Compound  Symmetry  System  measured  Functional  Remark  Result
CuF3  C2/m  ultrathin sheet, layer count 2  -  DFT-LDA  -  ionization potential (IP) 9.37 eV
YZrCo2  P4/mmm  -  -  r2SCAN-L  -  computed Eg 0.00 eV
Ir3Sn4  R-3m  (10-11) face, t_film = 3.6 Å  -  rev-vdW-DF2  doubtful: it includes the strain energy of another functional's geometry  surface energy σ 1.14 J/m²
Rb3FeO3  C2/m  substitutional Co on the Fe site, 1 out of 6  -  DFT-LDA  doubtful  computed maximum gap around the Fermi energy 0.421 eV
GdO2  C2/m  (010) surface, 5.8 Å film  -  HSE06 hybrid DFT  -  magnetization M 2.33 μB per atom
Mg2Si3O8  C2/m  (110) face, t_film = 14.2 Å  -  PBEsol+D3(BJ)  -  ionization potential (IP) 7.32 eV
rock-salt GaAs  Fm-3m  -  GaAs (F-43m): volume = 22.59 Å³/atom (diffraction)  DFT (PBEsol)  -  average volume per atom 18.7 Å³ per atom
BaRhBiO6  P312  -  -  DFT (PBEsol)  -  largest local spin magnetic moment μ_spin 0.902 μ_B
In6GaP3As4  R3m  -  -  HSE06 hybrid DFT  -  enthalpy of formation -0.35 eV atom⁻¹
La3Y2Se6  C2/m  S substituting for Se (next to 3 Y), 1 in 18  -  r2SCAN+D3(BJ)  -  lattice constant a 7.253 Å; lattice constant b 4.188 Å; c 20.48 Å; ⟨d⟩ from the doped site to its 3 NNs 2.639 Å; change in cell volume per atom -0.460 %
Fe2Pt5Ni7  P4/mmm  -  -  r2SCAN meta-GGA  -  density of states N(E) averaged over approximately EF ± 0.4 eV 0.906 states/eV per atom; spin polarization near EF -62.48 %; largest local spin magnetic moment μ_spin 3.170 μ_B
Be3N2  P63/mmc  (10-10) face, t_film = 9.8 Å  -  DFT-LDA  -  conduction band minimum below the vacuum level 1.59 eV
Cu2FeAlO4  P-3m1  -  -  HSE06 hybrid DFT  -  largest local spin magnetic moment μ_spin 4.142 μ_B
Sc2HfCu  -  (110)-oriented film, roughly 9 angstroms thick, using the ordered phase's crystallographic axes  -  HSE06 hybrid DFT  -  density of states N(E) averaged over approximately EF ± 0.2 eV 0.844 states/eV per atom
Ca3AuAl3Ge2  P31m  neutral B interstitial, 27-atom cell  -  DFT (PBEsol)  -  density of states N(E) averaged over approximately EF ± 0.4 eV 0.272 states/eV per atom
YBiO2F2  P-4m2  neutral Bi vacancy, 24-atom cell  -  r2SCAN meta-GGA  -  average outward relaxation of the first-neighbor shell around the defect 0.218 Å; largest atomic shift in the host crystal 0.453 Å